Calculated properties

RbClO3 (space group R3m) | HSE06 | theoretical E_g^dir: 7.16 eV | density ρ: 2.99 g/cm³ | energy above the convex hull of competing phases: 150 meV/atom [experiment: density = 3.19 g/cm³ (298 K)]
YRu2As2 (space group I4/mmm) | r2SCAN | bulk resistivity at room temperature: 34.1 uOhm cm
Cu2ZnGeTe4 (space group I-4) | scattering in proportion to the density of states in r2SCAN with spin-orbit coupling | S (undoped, T = 600 K, τ⁻¹ ∝ DOS): -35 uV/K | Seebeck coefficient α with DOS-proportional scattering at an n-type carrier density of 10²⁰ cm⁻³ and 600 K: -35 uV/K | thermopower at p = 10²⁰ cm⁻³ and T = 600 K with a scattering rate proportional to the density of states: 14 uV/K
vacancy-ordered double perovskite Rb2TiBr6 | r2SCAN+rVV10 | net spin moment: 0.00 Bohr magnetons per atom
Cs2NiVBr6 (space group Fm-3m) | r2SCAN+U+rVV10 | minimum energy spacing between the highest and second-highest valence bands near the band edge: 0.00 eV | lowest hole effective mass in any crystal direction: 3.47 m₀ | hole effective mass in the heaviest direction: 3.47 m₀ | vertical energy spacing from the valence band edge to the next band below: 0.00 eV
CsErZnTe3 (space group Cmcm) | r2SCAN | mean atomic volume: 36.3 Å³ per atom [experiment: volume = 35.01 Å³/atom (153 K, diffraction)]
CuGaGe (space group F-43m) | r2SCAN | shear modulus G: 26.7 GPa | Young modulus: 73.1 GPa
Li2TiGe2B2O10 (space group C2) | r2SCAN | density ρ: 3.38 g/cm³ | energy above the convex hull of competing phases: 65 meV/atom | cohesive energy per atom: 5.70 eV atom⁻¹
Ba2IrH4 (space group I4/mmm) | r2SCAN | mean atomic volume: 18.0 Å³ per atom
Th3N4 (space group R-3m) | r2SCAN | ΔE_f: -1.84 eV atom⁻¹ [experiment: formation enthalpy = -309.6 kcal/mol, or -1.918 eV/atom (298 K, reaction bomb calorimetry)]
KPtP (space group P63/mmc) | r2SCAN | density ρ: 6.15 g/cm³ | energy above the convex hull of competing phases: 135 meV/atom | cohesive energy per atom: 3.93 eV atom⁻¹ | N(E_F): 0.74 per eV per atom
NaTlS2 (space group I4/mcm) | r2SCAN, of the electrons alone, at long wavelengths | n: 2.535 | birefringence magnitude: 0.531